With HSE06, we obtain for NaBiTi<sub>2</sub>O<sub>6</sub> in I4mm, No. 107 a calculated E<sub>gap</sub> of 3.90 eV. When NaBiTi2O6 (alloy, R3c) is measured, the band gap is 3.26 eV (diffuse reflectance). Calculations on Ga<sub>2</sub>O<sub>3</sub> in R-3m, No. 166 with HSE06 yield a calculated E<sub>gap</sub> of 2.51 eV. In experiments on Ga2O3 (β, C2/m), the band gap is 4.85 eV.